Within r2SCAN+rVV10, a (010)-oriented orthorhombic Cs2LiAlAs2 surface (Ibam, orthorhombic) is found to have a semilocal ionization energy of 1.51 eV and an electron affinity (semilocal DFT) of -0.15 eV.
a (001)-oriented monoclinic Nb2W2O11 surface (C2/m, monoclinic) was studied in HSE06, as a correction to r2SCAN+rVV10, where its ionization energy I from DFT-HSE06 equals 9.88 eV and its HSE06 electron affinity of the most stable surface equals 6.63 eV.
Within DFT-r2SCAN, YNi3 (R3m) is found to have a cell volume per atom of 14.1 Å^3/atom. Measurements on YNi3 (R-3m) find a volume of 14.57 Å³/atom (diffraction).
6H-SiC (P63mc) was studied in the study of doping limits (r2SCAN, against HSE06's band edges), where its n-type doping limit (E_CBM − E_F) equals -1.55 eV and its p-type pinning energy relative to the VBM equals -0.63 eV.
Within HSE06 with spin-orbit coupling, GaAl3Sb3As (Pmn21) is found to have an E_g,dir − E_g (HSE06+SOC) of 0.14 eV and a decrease in the HSE06 bandgap on including SOC of 0.19 eV.
Within DFT-r2SCAN, monoclinic BaMo3(OH)S3 (P21/m, monoclinic) is found to have an enthalpy of formation of -1.28 eV per atom.
Within DFT-r2SCAN, WNi6Sn (P-3m1) is found to have an incompressibility of 216 GPa.
Within r2SCAN+rVV10, orthorhombic SrCaSn (Pnma, orthorhombic) is found to have a calculated density of 3.96 g/cm³, a decomposition energy ΔE_d (compound minus competing phases) of -36 meV/atom and an E_coh of 3.36 eV per atom.